tetragonal VNbO4 [I-4m2], spins alternating (110) planes by PBE+rVV10L => largest atomic spin magnetic moment 1.393 μB
orthorhombic Ge3Hf3N8 [Imm2] by PBE => me* 0.21 m_0
tetragonal CuCo7 [P4/mmm], -1.5% biaxial strain in the (001) plane by PBEsol => density of states within about 0.2 eV of the Fermi energy 1.133 states/eV per atom, spin polarization near the Fermi level -71.99 %, largest atomic spin magnetic moment 1.637 μB
Sc2InGaS6 [P-6m2] by MACE-MPA-0 (machine-learned potential) => incompressibility 77 GPa
orthorhombic WRu3 [Pmmm] by PET-OMat-S (machine-learned potential) => min. optical phonon freq. at Γ (imag. as negative) 79.96 cm^-1
orthorhombic W2CoAg [Pmmm] by PBE (remark: doubtful) => largest atomic spin magnetic moment 0.676 μB
orthorhombic CoCu [Pmmn] by PBEsol => density of states within about 0.2 eV of the Fermi energy 0.867 states/eV per atom, Fermi velocity averaged over the Fermi surface 3.090 10⁵ m/s, spin polarization near the Fermi level -61.54 %, Voigt–Reuss–Hill shear modulus 78.98 GPa, Young's modulus E in the Hill approximation 208.4 GPa, largest atomic spin magnetic moment 1.500 μB
tetragonal Fe2IrNi5 [I4/mmm] by PBE => net magnetization 1.23 μ_B/atom
rhombohedral WSSe [R3m] by PBE0@PBE => calculated Eg^dir 3.038 eV; vs experiment: WSSe (alloy, P63/mmc): optical gap 1.77 eV (1 layer, micro-photoluminescence peak)
orthorhombic Fe2CoNiB2 [Fmm2], +2.25% biaxial strain in the (001) plane by LDA => cell length a 4.191 Å, length of lattice vector b 6.997 Å, lattice parameter c 6.907 Å, density 8.228 g/cc, mean nearest-neighbour distance 2.104 Å, shortest Fe nearest-neighbour distance 2.102 Å
triclinic PtSSe [P1] by r2SCAN => calculated band-gap energy 0.00 eV
rhombohedral La2Se3 [R-3m] by PET-OMat-S+D3(BJ) (machine-learned potential) => V/N 31.8 A^3/atom
orthorhombic ordered Hf0.25Zr0.75O2 [Amm2], +0.5% biaxial strain in the (010) plane by r2SCAN => V/N 11.3 A^3/atom
monoclinic ordered CsAl0.5Ga0.5S2 [C2], +2.4% biaxial strain in the (001) plane, other dimensions held by MS2 => strain energy per atom 1.928 meV atom⁻¹, mean biaxial stress (tension positive) 0.658 GPa
V3PdCu3Mg [P4mm] by r2SCAN => calculated band-gap energy 0.00 eV
tetragonal NbTi2MoN4 [P4/mmm], at 6 GPa by PBEsol => V/N 9.6 A^3/atom
orthorhombic AuAg2Bi2 [Cmce], +2.4% biaxial strain in the (100) plane, other dimensions held by RPBE (remark: doubtful) => density of states within about 0.2 eV of the Fermi energy 0.431 states/eV per atom
rhombohedral Hf2Zr2C3N [R3m], +0.75% uniaxial strain along [0001] by PBE => strain averaged over the two transverse directions -0.148 %
monoclinic GeSi2N4 [Pm], -1.6% uniaxial strain along [001] by SevenNet-0+D3(BJ) (machine-learned potential) => V/N 11.0 A^3/atom
K6MnSe4 [P63mc], spins ferromagnetic by PBEsol => calculated band-gap energy 1.14 eV
trigonal ordered In0.5Al0.5N [P3m1], +1.5% uniaxial strain along [0001] by PBEsol => calculated Eg^dir 0.806 eV; vs experiment: In0.5Al0.5N (alloy, wurtzite, P63mc): optical gap 2.56 eV (film, sputtered on sapphire, degenerate n-type 10^20-10^21 cm-3, Burstein-Moss shifted)
VWGe2Si2 [P4/mmm], +2% biaxial strain in the (001) plane by r2SCAN => cell length a 3.297 Å, lattice parameter c 7.898 Å, density 8.435 g/cc, mean nearest-neighbour distance 2.557 Å, shortest Ge nearest-neighbour distance 2.583 Å, largest Ge–ligand distance in the first coordination shell 2.732 Å
monoclinic ZrGeSi2O8 [C2], -1.5% biaxial strain in the (100) plane by PBEsol => me* 0.67 m_0
trigonal ordered InP0.5As0.5 [P3m1], +3% biaxial strain in the (0001) plane, other dimensions held by GFN1-xTB (tight binding) => strain energy per atom 19.45 meV atom⁻¹, mean biaxial stress (tension positive) 3.557 GPa